Computed values

GW (G₀W₀@r²SCAN) gives AlNbO4 (aluminum niobium oxide) (#18) (-1% (100) biaxial strain) a calculated direct band gap of 4.197 eV.
evGW0@r²SCAN predicts that Mg2Ti2Ir2InAl (#115) (+0.5% (001) biaxial strain) has a calculated direct band gap of 1.399 eV and a median of the energy distribution of optical transitions of 3.025 eV.
r2SCAN meta-GGA gives Mg3Cd2ZnSe6 (magnesium cadmium zinc selenide) (#156) a calculated direct band gap of 1.698 eV.
HSE06+D3(BJ) predicts that C44H34N2S6 (#2) has a calculated direct band gap of 0.360 eV.
vdW-DF2 predicts that Rb2SrZn2S4 (rubidium strontium zinc sulfide) (#12) has a calculated direct band gap of 1.841 eV.
DD-PBE0 predicts that C4H9NO3 (#19) has a calculated direct band gap of 9.419 eV.
HSE06@PBE predicts that PtSSe (P63mc) has a calculated direct band gap of 1.464 eV.
HSE06+D3(BJ) gives La2GeBr2 (#164) a calculated direct band gap of 0.758 eV and an orientationally averaged effective hole mass (harmonic average) of 0.731 mₑ.
RS-DDH predicts that Li2MgBr4 (Cmmm) has a calculated direct band gap of 6.852 eV.
HSE06 hybrid DFT gives KCO2H (#63) a calculated direct band gap of 6.197 eV and a median of the energy distribution of optical transitions of 14.73 eV.
DD-RSH-CAM gives orthorhombic In2W3O12 a calculated direct band gap of 8.663 eV.
GW (G₀W₀@r²SCAN) predicts that Ba2HgAs2 (barium mercury arsenide) (#36) (-1.6% (001) biaxial strain) has a calculated direct band gap of 0.548 eV.
r²SCAN+D3(BJ) gives C10H6O2 (#2) (at 0.5 GPa) a calculated direct band gap of 2.948 eV.
HSE06+D3 gives C10H4O2S4 (#2) a calculated direct band gap of 1.991 eV and an orientationally averaged effective hole mass (harmonic average) of 3.896 mₑ.
ωB97X gives Zn4AlGaO7 (zinc aluminum gallium oxide) (#194) a calculated direct band gap of 8.161 eV.
HSE06 hybrid DFT gives PbSnSSe (#25) a calculated direct band gap of 1.075 eV.
r2SCAN meta-GGA predicts that CdAl2Te4 (cadmium aluminum telluride) (#111) (constrained to the ZnAl2Te4 lattice) has a calculated direct band gap of 1.943 eV.
As measured, unstrained MgGeO3 (Pbca) has an optical gap of 5.68 eV (polycrystal, 295 K, diffuse reflectance). DD-r²SCANH predicts that ilmenite-type MgGeO3 (-1% strain applied along the [0001] axis) has a calculated direct band gap of 7.617 eV.
HSE06 hybrid DFT predicts that Pb3O4 (lead oxide) (#55) (+1% (001) biaxial strain) has a calculated direct band gap of 2.671 eV, an orientationally averaged effective hole mass (harmonic average) of 0.723 mₑ, a total energy per atom referenced to zero strain of 0.697 meV per atom and an average in-plane stress (σ_xx + σ_yy)/2 (tensile > 0) of 0.633 GPa.
GW (G₀W₀@HSE06) predicts that Cd2Zn4S5Te (#143) (-4.5% (0001) biaxial strain) has a calculated direct band gap of 2.924 eV.
GW (G₀W₀@PBEsol) gives Li6TaBiO8 (lithium tantalum bismuth oxide) (#42) (-3% strain applied along the [010] axis) a calculated direct band gap of 4.327 eV.
HSE06+D3 gives thiourea (CH4N2S) (Pnma) (at 4.5 GPa) a calculated direct band gap of 4.309 eV.
In the lab, unstrained RbZn4As3 (P4/mmm) shows a band gap of 0.58 eV (polycrystal, Arrhenius fit of intrinsic resistivity above 595 K). HSE06 hybrid DFT gives RbZn4As3 (rubidium zinc arsenide) (#123) (-0.5% (001) biaxial strain) a calculated direct band gap of 0.721 eV.
mBEEF gives HfSSe (C2/m) (at 6 GPa) a calculated direct band gap of 0.607 eV.
WC predicts that KBe4As3 (potassium beryllium arsenide) (#123) has a calculated direct band gap of 0.838 eV.
DFT-LDA predicts that C14H24Si2 (#12) (at 0.5 GPa) has a calculated direct band gap of 4.610 eV.
MGGAC predicts that Y3CuSe6 (yttrium copper selenide) (#2) (+1% strain applied along the [001] axis) (remark: doubtful: the gap is so narrow that the bands may be crossed or inverted) has a calculated direct band gap of 0.274 eV.
HSE06 hybrid DFT predicts that Sr3VN3 (Cmcm) has a calculated direct band gap of 2.229 eV.
HSE06 hybrid DFT gives Ca5B3O9F (#8) a calculated direct band gap of 6.021 eV.
HSEsol predicts that BeSiAs2 (#38) has a calculated direct band gap of 0.653 eV and an orientationally averaged effective hole mass (harmonic average) of 0.301 mₑ.
PBEsol+D3(BJ) predicts that LiHg2TlTe4 (lithium mercury thallium telluride) (#121) has a calculated direct band gap of 0.253 eV.
GW (G₀W₀@PBE) predicts that S (P3221) has a calculated direct band gap of 3.844 eV.